We ran PET-MAD-S 1.6 (machine-learned potential) on tetragonal RuTa₂ in I4/mmm and found that its average volume per atom is 16.5 Å^3/atom.

When tetragonal Cu₂RhMg in P4/mmm is calculated with rMS-RPBEl, the average volume per atom is 13.4 Å^3/atom.

When cubic NbAlBa₂O₆ in Fm3̄m (P = 3 GPa) is calculated with PET-MAD-S 1.6 (machine-learned potential), the average volume per atom is 12.5 Å^3/atom.

When monoclinic HfPbK₂Te₄ in P2/m is calculated with AM05, the average volume per atom is 34.8 Å^3/atom.

We ran r²SCAN on tetragonal Al₂NiTa in P4/mmm and found that its average volume per atom is 14.1 Å^3/atom.

When trigonal PbSi₅C₄Ge₂ in P3m1 is calculated with HSEsol, the average volume per atom is 14.4 Å^3/atom.

When cubic PtSTe in F4̄3m is calculated with PBEsol, the average volume per atom is 24.7 Å^3/atom.

When tetragonal Al₂SrTe₄ in I422 (biaxial ε_∥ = -0.75%, (001) plane) is calculated with rVV10, the average volume per atom is 33.6 Å^3/atom.

We ran r²SCAN0 on tetragonal AgRbS in P4/nmm and found that its average volume per atom is 25.5 Å^3/atom.

When Ba2As in Fm-3m is calculated with HSEsol, the average volume per atom is 38.5 Å^3/atom. When Ba2As (I4/mmm) is measured, the volume is 38.07 Å³/atom (diffraction).

When tetragonal InRh₂Gd in I4/mmm is calculated with HSE06, the average volume per atom is 18.2 Å^3/atom.

When Sc2Pd3Pt in R-3m is calculated with SevenNet-l3i5 (machine-learned potential), the average volume per atom is 17.6 Å^3/atom.